DFT results

Formula	Space group	System	Functional	Computed direct gap E_g,dir [eV]	expt.
tin dioxide (SnO2)	P4_2/nmc	-	PBE0@PBE	3.268	SnO2 (tetragonal, P42/mnm): band gap 3.6 eV
Ga4Te3Se	P3m1	under uniaxial strain of +2% in the [0001] direction	r²SCAN	0.871	-
h-boron nitride	-	uniaxial [1-100] strain of -3%, laterally clamped	HSE06@PBE	4.975	BN (hexagonal (layered), P63/mmc): smallest direct gap 6.42 eV (film, 300 K, photocurrent excitation spectroscopy)
Al3As2Sb	P3m1	constrained to the Ga3As2Sb lattice	PBE0	2.176	-
tetragonal perovskite BTO	-	-	r2SCAN+rVV10	2.567	smallest direct gap 3.05 eV (tetragonal, single crystal, 298 K, from k^2 extrapolation, optical absorption edge)
magnesium iodide (MgI2)	R-3m	biaxially strained by +3% in the (0001) plane	HSEsol	4.223	-
SnGe3S2Se2	Pm	-	rev-vdW-DF2	1.008	-
Al3Ga4PAs6	R3m	P = 3 GPa	GGA-PBEsol	0.956	-